Computed values

LuSc2N3 (Immm) by DFT (PBE) => computed band gap 0.00 eV
ScP2 (P6/mmm) by DFT-LDA => computed band gap 0.00 eV
ordered In0.25Ga0.75Se0.5S0.5 (P3m1) by optB86b-vdW => computed band gap 0.91 eV
Co3GeSi2 (Cmmm) by vdW-DF => computed band gap 0.00 eV
WMo2Si6 (C222), ε_[010] = -0.8%, uniaxial by TPSS => computed band gap 0.00 eV
ordered W0.5Mo0.5O3 (Amm2), at 6 GPa by vdW-DF2 => computed band gap 1.14 eV
wurtzite gallium(III) arsenide (P63mc), ε_[11-20] = -1.5%, uniaxial by DFT-LDA => computed band gap 0.41 eV [experiment: unstrained GaAs (zincblende, F-43m): band gap = 1.43 eV]
ordered Hg0.5Zn0.5Te0.25Se0.75 (Fmm2), same cell size and shape as Cd2Zn2TeSe3 by DFT (PBEsol) => computed band gap 0.00 eV
LaKO2 (P63/mmc), at 1 GPa by HSE06@PBE => computed band gap 2.57 eV
MgZn2O3 (Cm), ε_biax = +2.4% in the (100) plane by mBJ => computed band gap 3.20 eV [experiment: MgZn2O3 (alloy, P63mc): band gap = 3.99 eV (film, optical transmission)]
titania (P42/nmc), same cell size and shape as ZrO2 by GW (G₀W₀@PBE) => computed band gap 2.75 eV [experiment: unstrained TiO2 (anatase, I41/amd): band gap = 3.2 eV (bulk)]
ordered Sc0.5In0.25Ga0.25N (P2/m) by HSE06 hybrid DFT => computed band gap 2.85 eV